Calculated properties

Within DFT (PBE), an indium dopant on an aluminum site (InAl) (site 2 of 3) in WAl5 (No. 182) (1 in 30) is found to have a density of states within about 0.4 eV of the Fermi level of 0.194 states/eV per atom.
Within revPBE, a neutral La-on-Au antisite in LaAu2Si2 (I4/mmm) (25-atom cell) is found to have a density of states within about 0.4 eV of the Fermi level of 0.314 states/eV per atom.
Within DFT (PBE), a neutral N interstitial in RhTe (P63/mmc) (32-atom cell, Rh-rich) (remark: doubtful: it includes the strain energy of another functional's geometry) is found to have a defect formation energy of 3.66 eV.
The (101) surface of CoSn2 (I4/mcm) (6.1 Å film) was studied in r2SCAN+rVV10, where its surface energy equals 1.02 J/m².
A sheet of 2H-SnS2 (P-3m1) (3 layers) was studied in PBE+D3, where its ionization potential equals 6.89 eV. Measurements on SnS2 (P-3m1) find an ionisation energy of 6.44 eV (single crystal, 300 K, slight surface contamination, possible band bending, XPS).
Within DFT (PBE), the (110) facet of LiBiI4 (No. 74) (12.5 Å film) is found to have an ionization potential of 6.23 eV.
Li2AgSn2 (No. 141) was studied in PET-OMat-S (machine-learned potential), where its volume equals 21.6 Å³ per atom.
Within PBE+D3(BJ), Hf2TiS6 (No. 12) is found to have a volume of 20.5 Å³ per atom.
CaAgAs (No. 189) was studied in SevenNet-0 (machine-learned potential), where its elastic constant C44 equals 22.26 GPa, its Poisson's ratio (Hill average) equals 0.327, its longitudinal speed of sound in a polycrystal equals 3.818 km/s, its transverse speed of sound in a polycrystal equals 1.938 km/s and its elastic Debye temperature equals 230.9 K. When it is measured, the Debye temperature is 278 K (single crystal, calorimetric, low-temperature Cp/T fit with T^3 and T^5 terms).
A neutral missing lanthanum atom (VLa) in hexagonal La2O3 (No. 164) (30-atom cell) was studied in DFT (PBEsol) (remark: doubtful), where its net spin moment of the cell equals 2.995 μB.
The (010) facet of TaW (No. 65) (13.9 Å film) was studied in DFT (PBEsol) (remark: doubtful: it includes the strain energy of another functional's geometry), where its surface energy equals 3.00 J/m².
ordered W0.5Mo0.5SSe (No. 187) was studied in SCAN (remark: doubtful: it includes the strain energy of another functional's geometry), where its energy of formation equals -0.73 eV per atom.
Within PET-OMAD-S (machine-learned potential), the (010) facet of Ga3As2Sb (No. 44) (18.5 Å film) is found to have a surface energy of 0.65 J/m².
Within PBE+D3(BJ), a freestanding sheet of MnGaAlSe4 (No. 160) (2 layers) is found to have a net moment of 0.63 μB per atom.
Within DFT (PBE), the (0001) facet of GaP (No. 166) (12.9 Å film) is found to have a surface energy of 1.39 J/m². In the lab, GaP (F-43m) shows a surface energy of 1.5 J/m² (single crystal, (110) face, indentation bend fracture).
Within MACE-MPA-0 (machine-learned potential), MoP2 (No. 12) is found to have an energy of formation of -0.47 eV per atom.